When antimony substituting for phosphorus (site 1 of 5) in In5AlP5As (Cm) (sublattice concentration 1/15) is calculated with rVV10, the theoretical widest gap near the Fermi level is 0.478 eV and the theoretical gap between filled and empty levels is 0.478 eV. We ran r²SCANh on sulfur substituting for oxygen in gamma-Ni2SiO4 (sublattice concentration 1/16) and found that its theoretical widest gap near the Fermi level is 2.723 eV, its theoretical gap between filled and empty levels is 2.723 eV, its net spin moment of the cell is 16 μB and its largest spin moment on one atom is 1.741 μB. When cobalt substituting for iron in YFe2O4 (P2/m) (sublattice concentration 1/8) is calculated with HSE (remark: doubtful: the cells may differ in a second way, such as a distortion that only some of them made, so their differences needn't come from the stated change), the theoretical widest gap near the Fermi level is 1.394 eV, the theoretical gap between filled and empty levels is 1.394 eV and the largest spin moment on one atom is 4.042 μB. When bismuth substituting for antimony (next to 4 Al) in InAl3P2Sb2 (R3m) (sublattice concentration 1/8) is calculated with HSE12s, the theoretical widest gap near the Fermi level is 1.019 eV and the theoretical gap between filled and empty levels is 1.019 eV. We ran r²SCAN+rVV10 on a neutral copper interstitial defect in AuAgF6 (P312) (24-site supercell) and found that its theoretical widest gap near the Fermi level is 0.266 eV and its theoretical gap between filled and empty levels is 0.135 eV. We ran HSE on a neutral vacant oxygen site in Sr6Sn2O (P2_1/c) (36-site supercell) (remark: doubtful: the k-points may have missed a band edge, or a crossing of bands) and found that its theoretical widest gap near the Fermi level is 0.321 eV and its theoretical gap between filled and empty levels is 0.321 eV. When LiNbO3 (R3c) is measured, the optical gap is 3.9 eV (single crystal, 298 K, approximate, absorption edge near 320 nm, undoped, unreduced). When Pb substituting for Nb in ferroelectric LiNbO3 (R3c) (1 in 8) is calculated with HSE, the theoretical widest gap near the Fermi level is 3.328 eV, the theoretical gap between filled and empty levels is 0.000 eV, the net spin moment of the cell is 1 μB and the largest spin moment on one atom is 0.205 μB. We ran TASK on selenium substituting for antimony (site 2 of 2) in GaAlPSb (Pm) (sublattice concentration 1/8) and found that its theoretical widest gap near the Fermi level is 1.133 eV and its theoretical gap between filled and empty levels is 0.000 eV. When Ni substituting for Li in LiCaSb (Pnma) (1 in 8) is calculated with HSE12s (remark: doubtful), the theoretical widest gap near the Fermi level is 0.838 eV and the net spin moment of the cell is 1 μB. Measurements on undoped Ca2SnO4 (Pbam) find a band gap of 5.05 eV. When zinc substituting for calcium in Ca2SnO4 (Pbam) (sublattice concentration 1/8) is calculated with B3LYP, the theoretical widest gap near the Fermi level is 4.520 eV and the theoretical gap between filled and empty levels is 4.520 eV. We ran HSE on FrAsSe3 (P2_1) and found that its theoretical widest gap near the Fermi level is 2.223 eV and its theoretical gap between filled and empty levels is 2.223 eV. As measured, InS (Pnnm) has a band gap of 1.9 eV (single crystal, 300 K, optical measurements). When orthorhombic InS (Pnnm) is calculated with DSH (remark: doubtful: the k-points may have missed a band edge, or a crossing of bands), the theoretical widest gap near the Fermi level is 1.987 eV and the theoretical gap between filled and empty levels is 1.987 eV.